| Formula | Space group | System | Functional | Remark | Volume per atom [Å3/atom] | measured |
|---|---|---|---|---|---|---|
| ZnSnO3 | R32 | at 10 GPa | SevenNet-0 (machine-learned potential) | - | 11 | - |
| PbCdSe2 | #8 | - | rev-vdW-DF2 | - | 27 | - |
| SrHf5 | #10 | +0.75% uniaxial strain along [010] | PET-OMAD-S (machine-learned potential) | - | 24 | - |
| Na2Te | Fm-3m | +2.4% uniaxial strain along [111] | PW91 | - | 33 | unstrained Na2Te (Fm-3m): volume = 32.60 Å³/atom (diffraction) |
| α-MoGe2 | - | +2% uniaxial strain along [001] | PBE | - | 16 | unstrained MoGe2 (Pnma): volume = 15.65 Å³/atom (diffraction) |
| SnGeSi | P3m1 | -1% uniaxial strain along [11-20] | PBE+D3(BJ) | - | 26 | - |
| VO2 | #225 | - | LDA | - | 8 | VO2 (P21/c): volume = 9.79 Å³/atom (diffraction) |
| Mo | Im-3m | - | r2SCAN+rVV10 | - | 16 | volume = 15.58 Å³/atom (diffraction) |
| Mo4SeS | #156 | - | rev-vdW-DF2 | - | 16 | - |
| Ga3InN4 | P3m1 | - | PBE | - | 13 | - |
| WS2 | #194 | +3% uniaxial strain along [11-20] | GFN1-xTB (tight binding) | - | 17 | unstrained WS2 (P63/mmc): volume = 17.68 Å³/atom (diffraction) |
| MoW3 | #225 | - | SevenNet-0 (machine-learned potential) | - | 16 | - |
| MgZnO2 | Cm | -1% biaxial strain in the (100) plane | PBEsol | - | 12 | - |
| MnTe | #225 | - | PET-OMat-S (machine-learned potential) | not the ground state | 24 | MnTe (P63/mmc): volume = 26.62 Å³/atom (diffraction) |
| Hf3CN2 | #12 | -3% biaxial strain in the (001) plane | PBEsol | - | 11 | - |
| ScNbO4 | #65 | +1.5% uniaxial strain along [010] | PET-OMat-S (machine-learned potential) | - | 12 | - |
| AuCuSn8 | #21 | -2% uniaxial strain along [100] | MACE-MPA-0 (machine-learned potential) | - | 25 | - |
| macedonite (PbTiO3) | - | -2% biaxial strain in the (110) plane | PBEsol | - | 12 | unstrained PbTiO3 (P4mm): volume = 12.63 Å³/atom (diffraction) |
| orthorhombic ZnSnN2 | #33 | - | SevenNet-0 (machine-learned potential) | - | 14 | - |
| NiRu | #123 | - | r2SCAN | - | 12 | - |
| Sr2ZrTiO6 | #87 | - | MACE-MPA-0+D3(BJ) (machine-learned potential) | - | 13 | - |
| MgNiZn | #74 | -0.75% uniaxial strain along [100] | PBEsol | - | 14 | - |
| Na5NF2 | P4/mmm | at 12 GPa | LDA | - | 13 | - |
| Nb6AlSb | #200 | - | PBE | - | 18 | - |